First-principles data

Compound  Symmetry  System  observed  Method  Remark  Result
γ′-Co3Ta  -  -0.75% biaxial strain in the (001) plane  -  EAM (force field)  -  energy relative to the unstrained structure 1.030 meV/atom; average in-plane stress (tensile positive) -1.806 GPa
B4N2AsP  No. 6  at 1.5 GPa  -  GFN1-xTB (tight binding)  -  computed minimum vertical band gap 1.625 eV
PdNi3  No. 139  -  -  MACE-MPA-0 (machine-learned potential)  -  formation enthalpy 0.04 eV atom⁻¹
ordered In0.25Ga0.5Al0.25Sb0.5As0.5  No. 8  -3% uniaxial strain along [001], other dimensions held  -  r2SCAN meta-GGA  without LO-TO splitting  highest phonon wavenumber at q = 0 (without LO–TO splitting) 356 cm⁻¹
ordered Al0.5Ga0.5N  No. 160  +1.6% biaxial strain in the (0001) plane, other dimensions held  -  PET-OMAD-S+D3(BJ) (machine-learned potential)  -  energy relative to the unstrained structure 8.198 meV/atom; average in-plane stress (tensile positive) 7.362 GPa
ZrGeO4  No. 141  -1% biaxial strain in the (001) plane  unstrained ZrGeO4 (I41/a): volume 10.41 Å³/atom (diffraction)  rigid-ion Morse (force field)  -  mean atomic volume 11.7 A^3/atom
CdZnHgSe3  No. 9  +2% uniaxial strain along [010]  -  HSE06 hybrid DFT  -  mean atomic volume 27.2 A^3/atom
BaPbTe2  R3m  -  -  DFT (PBEsol)  -  mean atomic volume 37.6 A^3/atom
Sn2S2SeTe  P3m1  on the lattice of Ti2S2SeTe  -  DFT-LDA  -  lowest Γ-point phonon frequency excluding acoustic modes (imaginary reported as negative) 45.68 cm⁻¹
Hg2PdY3  No. 164  -  -  HSE06 hybrid DFT  -  formation enthalpy -0.75 eV atom⁻¹
Sn2ScLiO6  No. 146  -  -  DFT (PBEsol)  -  effective mass of electrons 0.42 m0
Al6NP5  No. 156  -  -  PET-MAD-S 1.6 (machine-learned potential)  -  formation enthalpy -0.70 eV atom⁻¹
2H-MoTe2  -  -  a = 3.519, c = 13.963 Å (2H hexagonal, powder, 300 K, X-ray pair distribution function refinement), density 7.7 g/cm³  r2SCAN+rVV10  -  lattice parameter a 3.542 angstrom; c lattice constant 14.18 angstrom; crystal density 7.568 g/cm3; mean nearest-neighbour distance 2.721 angstrom; minimum first-shell coordination distance d_min of Te 2.721 angstrom; longest Te–neighbour distance in the first coordination sphere 2.721 angstrom
GaYO2Se  No. 99  -  -  r2SCAN meta-GGA  -  lattice parameter a 3.764 angstrom; c lattice constant 5.771 angstrom; crystal density 5.476 g/cm3; mean nearest-neighbour distance 2.124 angstrom; avg. distance from Y to its 4 NNs 2.265 angstrom
LaYIn2Sc4Te4  I4mm  -  -  DFT (PBEsol)  doubtful: the cell and its end members may not have kept one structure  YInSc2Te2–LaInSc2Te2 mixing energy (P4mm endmembers as reference) 2.845 meV/atom
Cu3Au  No. 47  -  -  DFT-LDA  -  N(E) within ~0.2 eV of E_F 0.281 states/eV per atom; mean carrier speed at the Fermi energy 9.504 10⁵ m/s
NiNa2Sr2O2Se2  No. 139  -  -  PET-OMat-S (machine-learned potential)  -  lowest Γ-point phonon frequency excluding acoustic modes (imaginary reported as negative) 62.90 cm⁻¹
TiSc2SrO6  No. 164  -  -  DFT (PBEsol)  -  lowest Γ-point phonon frequency excluding acoustic modes (imaginary reported as negative) -220.8 cm⁻¹; mean clamped-ion dielectric constant 5.559; isotropically averaged refractive index n(λ → ∞) 2.358
Ag2Ti  No. 129  -  -  HSE06 hybrid DFT  -  elastic modulus C44 46.63 GPa; isotropic Poisson ratio (VRH) 0.317; v_L (polycrystal) 4.283 km/s; shear sound speed (polycrystalline) 2.218 km/s; θ_D from elastic constants 284.9 K
ordered PbS0.2Te0.8  No. 12  -  -  DFT (PBEsol)  -  modulus of rigidity (Hill average) 27.17 GPa; E_VRH 68.33 GPa; isotropic Poisson ratio (VRH) 0.257; v_L (polycrystal) 3.171 km/s; shear sound speed (polycrystalline) 1.813 km/s
γ′-Co4N  -  -1% uniaxial strain along [111]  Co4N (Pm-3m): ordered moment 1.75 μB (film, for Co, 17 K, polarised neutron reflectivity at 0.5 T)  WC  -  N(E) within ~0.2 eV of E_F 1.355 states/eV per atom; spin polarisation near the Fermi level -79.62 %; maximum local spin moment 1.911 Bohr magnetons
Cu2Co3W  No. 123  -  -  PET-OMat-S (machine-learned potential)  -  Γ-point frequency of the computational cell's topmost phonon branch 263.2 cm⁻¹
Ta3Pd  Cmmm  -  -  DFT (PBEsol)  without LO-TO splitting  highest phonon wavenumber at q = 0 (without LO–TO splitting) 185 cm⁻¹
Lu2SSeH2  No. 164  -  -  DFT (PBEsol)  -  lowest Γ-point phonon frequency excluding acoustic modes (imaginary reported as negative) 94.25 cm⁻¹; mean clamped-ion dielectric constant 8.948; isotropically averaged refractive index n(λ → ∞) 2.991; birefringence (n_e − n_o) -0.084
Al4N2PAs  No. 6  -  -  r2SCAN meta-GGA  without LO-TO splitting  highest phonon wavenumber at q = 0 (without LO–TO splitting) 664 cm⁻¹
Ag3Ru5  No. 38  -  -  DFT (PBEsol)  -  bulk modulus B_0 194 GPa
Al2ZnCr  No. 119  -  -  HSE06 hybrid DFT  doubtful: a missing or small moment may come from starting with too little spin, or none  lowest Γ-point phonon frequency excluding acoustic modes (imaginary reported as negative) 188.3 cm⁻¹
GaRhHf2  No. 123  -  -  DFT (PBEsol)  -  N(E) within ~0.2 eV of E_F 0.806 states/eV per atom; mean carrier speed at the Fermi energy 4.091 10⁵ m/s; elastic modulus C11 169.7 GPa; elastic modulus C12 169.9 GPa; elastic modulus C13 130.0 GPa; elastic modulus C33 185.5 GPa
PbTlYI6  No. 149  -  -  r2SCAN+SOC  -  mean atomic volume 46.6 A^3/atom
Ag2ThSr2S5  No. 12  -  -  r2SCAN meta-GGA  -  formation enthalpy -1.72 eV atom⁻¹
B2AsBi  No. 115  on the lattice of B2AsSb  -  r2SCAN meta-GGA  -  computed minimum vertical band gap 0.867 eV
TaLaO4  No. 88  +2.4% biaxial strain in the (001) plane  -  r2SCANh+SOC  -  computed minimum vertical band gap 6.167 eV; energy relative to the unstrained structure 12.43 meV/atom; average in-plane stress (tensile positive) 5.630 GPa